PBE predicts that hafnium silicate (space group P3̄m1, no. 164) (at 1 GPa) has a harmonic mean of the directional hole effective masses of 1.374 m0.
PBEsol gives NbVNi6 (space group C2/m) (-1% uniaxial strain along [001]) a maximum distance from Nb to its first-shell neighbors of 2.557 angstrom and a mean transverse normal strain of 0.391 %.
LDA predicts that Li3SrScTe4 (space group P-43m) has a calculated band-gap energy of 1.9 eV.
PBE gives In₂GaAs₃ (indium gallium arsenide) (space group Cmc2₁, no. 36) an E_f of -0.3 eV atom⁻¹.
LDA gives WMoN2Br2 (space group P-6m2) a mean density of states in a window of roughly ±0.2 eV centred on E_F of 0.688 states/eV per atom.
PBE+D3(BJ) gives TaMoS₄ (tantalum molybdenum sulfide) (space group C2/m, no. 12) (under uniaxial strain of -1.5% in the [010] direction) a mean atomic volume of 18 Å³ per atom.
WC predicts that a two-dimensional crystal of MoTiSe₃Te (remark: doubtful: it includes the strain energy of another functional's geometry) has an E_f of -0.7 eV atom⁻¹.
r2SCAN gives Al₃As₂Sb (space group Cm, no. 8) (+1% biaxial strain parallel to (001)) a maximum distance from Sb to its first-shell neighbors of 2.665 angstrom and an out-of-plane strain normal to (001) of -0.775 %.
PET-OMat-S (machine-learned potential) gives Nb2CSi (space group R-3m) a mean atomic volume of 14 Å³ per atom.
HSE06@PBE predicts that silica (space group P6₃22, no. 182) (-0.75% biaxial strain parallel to (112̄0)) has a calculated band-gap energy of 7.3 eV. As measured, unstrained SiO2 (phase not stated) has a band gap of 9.0 eV (indirect).
PBEsol gives trigonal Te (space group P3121) (-1% biaxial strain in the (0001) plane) (remark: without LO-TO splitting) a highest-frequency Γ mode without LO–TO splitting of 125 1/cm. Experiment gives unstrained Te (P3221) a highest zone-centre phonon of 141 cm⁻¹ (Raman at room temperature).
PBEsol gives AgPbSi (silver lead silicide) (space group P6₃/mmc, no. 194) a mean atomic volume of 21 Å³ per atom.
r2SCAN+rVV10 predicts that WVAs₂Cl₂ (space group P6̄m2, no. 187) has a mean density of states in a window of roughly ±0.2 eV centred on E_F of 0.564 states/eV per atom.
GFN1-xTB (tight binding) predicts that SnSi₆C₇ (space group R3m, no. 160) (at 4 GPa) has a mean atomic volume of 11 Å³ per atom.
PBEsol predicts that In₃Ga₃N₄As₂ (space group Cm, no. 8) has a unit-cell edge length a of 13.45 angstrom, a unit-cell edge length b of 3.538 angstrom, a cell length c of 8.765 angstrom, a ρ of 6.279 g/cm3, a mean nearest-neighbour (NN) spacing of 2.099 angstrom and a lattice parameter β (conventional cell) of 105.6 degrees.
PBEsol gives wurtzite ZnTe (space group P63mc) (remark: doubtful) a static dielectric constant κ of 11. As measured, ZnTe (zincblende) has a static permittivity of 10.1 (clamped).